DFT results

Formula & Symmetry & Method & Bulk modulus [GPa] & experiment \\
\hline
FeLa$_6$Ge$_2$ & P$\bar{6}$2m & DFT-r2SCAN & 48 & - \\
Sr3N2 & Ia-3 & DFT-r2SCAN & 55 & - \\
La2Ir4GaAs3 & P-4m2 & DFT-r2SCAN & 163 & - \\
Pd$_9$TiLa$_2$ & P4/mmm & DFT-r2SCAN & 136 & - \\
ZnPtIrHf & I$\bar{4}$m2 & DFT-r2SCAN & 216 & - \\
Sb2S3 & P-1 & r2SCAN+rVV10 & 15 & Sb2S3 (Pnma): bulk modulus 27.2 GPa (300 K, synchrotron powder XRD) \\
Li2Ca2P6O18·8H2O & P-1 & DFT-r2SCAN & 39 & - \\
InPd$_3$Mg$_2$La$_3$ & Amm2 & DFT-r2SCAN & 68 & - \\
LiBC4O8 & Pnma & DFT-r2SCAN & 19 & - \\
InRhMg & P4$_2$/mmc & DFT-r2SCAN & 96 & - \\
C7H5NO5Pb & P21/c & r2SCAN+rVV10 & 31 & - \\
PdSrAs$_2$ & Cmcm & DFT-r2SCAN & 76 & - \\